B2 LiAg, under uniaxial strain of -1% in the [110] direction by r2SCAN+D4 => volume 15 Å³ per atom [experiment: unstrained LiAg (Pm-3m): volume 15.90 Å³/atom (diffraction)]
Ta3Mo3N4 (No. 99) by DFT-PBE => volume 12 Å³ per atom
GeSc2Te4, 2D form by DFT-PBEsol => mean distance to the nearest neighbour 2.866 Å, height between the outermost atoms 10.28 Å, lattice constant a 4.109 Å, mean distance from the Sc site to its 6 nearest neighbours 2.927 Å
InGa3AlN5 (No. 8) by DFT-PBE => lattice constant a 10.84 Å, lattice constant b 3.256 Å, lattice constant c 8.006 Å, density 5.689 g/cm³, mean distance to the nearest neighbour 1.959 Å, β of the conventional cell 119.5 °
Al4PAs2Sb (P3m1), on the lattice of Ga4PAs2Sb by DFT-r2SCAN => elastic constant C33 159.2 GPa, elastic constant C44 33.14 GPa, Poisson's ratio (Hill average) 0.267, longitudinal speed of sound in a polycrystal 5.995 km/s, transverse speed of sound in a polycrystal 3.382 km/s, elastic Debye temperature 390.6 K
B2 TiRu, +3.6% biaxial strain parallel to (111), zero out-of-plane strain by DFT-PBE => lowest optical phonon at the zone centre (negative if imaginary) 175.5 cm⁻¹
TaNbGa6 (No. 123) by DFT (LDA) => density of states within about 0.2 eV of the Fermi level 0.161 states/eV per atom
Ag4As4Se7S (R3m) by DFT-PBEsol => density 6.761 g/cm³, mean distance to the nearest neighbour 2.682 Å, lattice constant a 7.693 Å, lattice constant c 18.92 Å, mean distance from the As site to its 6 nearest neighbours 2.693 Å
CdZnO2 (No. 160), +0.5% equibiaxial strain in (11-20) by PBE+D4 => energy relative to the unstrained cell 0.350 meV/atom, mean in-plane stress, positive in tension 0.783 GPa
NaIn3 (No. 221) by vdW-DF-cx (remark: doubtful) => density of states within about 0.2 eV of the Fermi level 0.504 states/eV per atom, mean Fermi velocity 10.03 10⁵ m/s
CoAgCu (No. 156), strained +3% in shear between [11-20] and [0001] by EAM (force field) => energy relative to the unstrained cell 1.299 meV/atom, shear stress 1.011 GPa
In4PAs2Sb (No. 8), -1.5% equibiaxial strain in (001) by MACE-MPA-0 (machine-learned potential) => volume 30 Å³ per atom
PdRu2Si3 (P4mm) by DFT-PBEsol => density of states within about 0.4 eV of the Fermi level 0.503 states/eV per atom
SnGeSi2Se8 (Imm2) by SevenNet-l3i5 (machine-learned potential) => energy of formation -0.1 eV per atom
CuBiS2 (No. 156), pressure: 6 GPa by DFT (LDA) => volume 21 Å³ per atom [experiment: CuBiS2 (Pnma) at ambient pressure: volume 21.81 Å³/atom (diffraction)]
Hf3Zr2TiN6 (No. 8) by MACE-MPA-0 (machine-learned potential) (remark: without LO-TO splitting) => top optical phonon 515 cm⁻¹
Cd6SeSTe4 (No. 21) by PET-MAD-S 1.6+D3(BJ) (machine-learned potential) => energy of formation -0.6 eV per atom
zincblende SnC, pressure: 12 GPa by PET-OMat-S (machine-learned potential) => volume 15 Å³ per atom
InB4N5 (No. 160) by PET-MAD-S 1.6 (machine-learned potential) (remark: without LO-TO splitting) => top optical phonon 1167 cm⁻¹
Mg2PH (P-6m2), at 6 GPa by AM05 => calculated smallest direct gap 3.015 eV
ZrSiO4 (P-3m1) by DFT-HSE06 => calculated smallest direct gap 5.327 eV
PbCd4S4Se (No. 119), -1.5% equibiaxial strain in (100) by PBE+D3 => calculated band gap 1.1 eV
Ga2Al2N3Sb (No. 6) by PBEsol+D3 => density of states within about 0.2 eV of the Fermi level 0.096 states/eV per atom
TaMoSe4 (No. 187), +3% biaxial strain parallel to (0001), zero out-of-plane strain by DFT (LDA) => density of states within about 0.2 eV of the Fermi level 0.444 states/eV per atom
Al5P2As2Sb (Imm2) by DFT-r2SCAN => lowest optical phonon at the zone centre (negative if imaginary) 66.13 cm⁻¹
TiVO4 (No. 119), initial space group Imm2 by DFT-r2SCAN (remark: doubtful: it includes the strain energy of another functional's geometry) => energy of formation -2.9 eV per atom
AuSbS2 (C2/m), at 1 GPa by PBE+D3 => density of states at the Fermi level 0.227 states/eV per atom, mean Fermi velocity 8.456 10⁵ m/s
CaY2CrO6 (No. 148), -2% equibiaxial strain in (0001) by DFT-PBEsol => net moment 0.2 μB per atom
Y2Zr3Al3 (Amm2) by SevenNet-0 (machine-learned potential) => energy of formation -0.2 eV per atom
Sc3In2N5 (No. 166), under uniaxial strain of -3.6% in the [0001] direction by DFT-PBEsol => mean electron mass 0.64 electron masses
Au2NiSn3 (R-3c) by DFT-PBEsol (remark: without LO-TO splitting) => top optical phonon 199 cm⁻¹
Ti2Rh3Co3 (P-4m2), +0.5% biaxial strain in the (001) plane by CHGNet 0.3.0 (machine-learned potential) => energy relative to the unstrained cell 0.205 meV/atom, mean in-plane stress, positive in tension 0.451 GPa